DFT results

DFT-PBEsol run on B2 TlCl finished: volume = 27 Å^3/atom [observed: volume 29.68 Å³/atom (diffraction)]
DFT-PBEsol run on In3Al2BN6 (space group No. 8) finished: volume = 12 Å^3/atom
DFT-PBE run on V3FeCo2C (space group No. 227) finished: volume = 11 Å^3/atom
r2SCAN+rVV10 run on InN (space group No. 187) finished: volume = 13 Å^3/atom [observed: InN (P63mc): volume 15.39 Å³/atom (diffraction)]
DFT (LDA) run on Ge9Si2C5 (space group No. 6) finished: volume = 16 Å^3/atom
DFT (LDA) run on Zr3C2 (space group No. 160) finished: volume = 15 Å^3/atom
r2SCAN+rVV10 run on ZrS2 (space group No. 164) finished: volume = 23 Å^3/atom
DFT (r2SCAN) run on Ni2CuSn (space group P3m1), -3% biaxial strain in the (0001) plane finished: volume = 13 Å^3/atom [observed: unstrained Ni2CuSn (Fm-3m): volume 13.05 Å³/atom (diffraction)]
PET-OMAD-S (machine-learned potential) run on GeSi2N4 (space group No. 9) finished: volume = 10 Å^3/atom
PBE+D3 run on rutile GeO2 (space group P42/mnm) finished: volume = 10 Å^3/atom [observed: volume 9.23 Å³/atom (diffraction)]
DFT-PBEsol run on PbCdSn2S4 (space group No. 12), -2.25% biaxial strain in the (100) plane finished: volume = 23 Å^3/atom
SevenNet-0 (machine-learned potential) run on Mn3Ni3AsP2 (space group No. 174), -2.4% biaxial strain in the (0001) plane finished: volume = 12 Å^3/atom